1. rhombohedral GeSe [#160], two-dimensional crystal, 1 ML: LDA theoretical band gap Eg 2.11 eV; vs experiment: GeSe (Pnma): band gap = 1.26 eV (nanostructure, 4 layers, diffuse reflectance)
2. CdI2-type HfS2: HSE06@PBE theoretical band gap Eg 1.75 eV; vs experiment: band gap = 1.96 eV (1T octahedral layered)
3. NbMoTe4 [#187]: r2SCAN theoretical band gap Eg 0.00 eV
4. WHfO4(1 0 0) surface [#31], film 4.6 angstroms in thickness: r2SCAN (remark: doubtful: the gap is so narrow that the bands may be crossed or inverted) theoretical band gap Eg 0.11 eV
5. GaAlSbAs [#8]: HSE06 theoretical band gap Eg 0.96 eV
6. Cd2ZnSeTe2(11-20) surface [#156], film 4.4 angstroms in thickness: PBEsol theoretical band gap Eg 2.01 eV
7. Li2ZrN2(10-11) surface [#164], film 7.5 angstroms in thickness: HSE06@PBE theoretical band gap Eg 2.17 eV
8. Li2BiNbO6(11-20) surface [#148], film 7.9 angstroms in thickness: HSE06@PBE theoretical band gap Eg 2.46 eV
9. Al5PAs4(1 0 0) surface [#82], film 13.4 angstroms in thickness: HSE06@PBE theoretical band gap Eg 0.74 eV
10. GaN [R-3m], (11-20) surface, 6.3 Å film: LDA theoretical band gap Eg 0.59 eV; vs experiment: bulk GaN (2H, P63mc): band gap = 3.39 eV (direct)
11. beta-Si3N4(0001) surface [#176], film 4.4 angstroms in thickness: HSE06@PBE theoretical band gap Eg 2.67 eV; vs experiment: bulk Si3N4 (amorphous): band gap = 5.0 eV (stoichiometric)
12. TaP [P-6m2], (11-20) surface, 11.5 Å film: PBEsol theoretical band gap Eg 0.00 eV; vs experiment: bulk TaP (I41md): band gap = 0 eV (metallic, no gap)
13. ZnSnSb2 [R3m], (11-20) surface, 4.4 Å film: PBEsol theoretical band gap Eg 0.47 eV; vs experiment: bulk ZnSnSb2 (chalcopyrite, I-42d): band gap = 0.4 eV
14. ScInN2 [#123]: PBE theoretical band gap Eg 0.41 eV
15. KO3Cl(1 0 0) surface [#62], film 6.9 angstroms in thickness: HSE06@PBE theoretical band gap Eg 6.93 eV; vs experiment: bulk KO3Cl (P21/m): band gap = 8.0 eV (reflection and photoemission yield spectra)
16. HfO2 [P-3m1], sheet, 1 layer: HSE06@PBE theoretical band gap Eg 6.72 eV; vs experiment: bulk HfO2 (phase not stated): band gap = 6.0 eV
17. ilmenite (TiFeO3), (10-11) facet, film 8.3 angstroms in thickness: PBEsol theoretical band gap Eg 0.00 eV
18. NaLiNb2O6 [#146]: r2SCAN+D3(BJ) theoretical band gap Eg 3.75 eV
19. MgSbS3, sheet: PBE0@PBE theoretical band gap Eg 3.07 eV
20. 1T'-MoTe2, two-dimensional crystal, 2-layer: PBE+D3(BJ) theoretical band gap Eg 0.00 eV; vs experiment: MoTe2 (1T', P21/m): optical gap = 0.06 eV (monolayer, mechanically exfoliated, approximate, FTIR absorption)
21. Si2GeN4 [P1]: B3LYP theoretical band gap Eg 5.94 eV
22. MgCd2Zn3O6 [#157]: HSEsol theoretical band gap Eg 2.15 eV
23. Hf3Zr2TiN6 [#12]: r2SCAN theoretical band gap Eg 0.00 eV
24. zinc-blende CdSe [F-43m], (110) surface, 10.8 Å film: PBEsol theoretical band gap Eg 1.21 eV; vs experiment: bulk CdSe (sphalerite, F-43m): band gap = 1.7 eV (300 K, direct)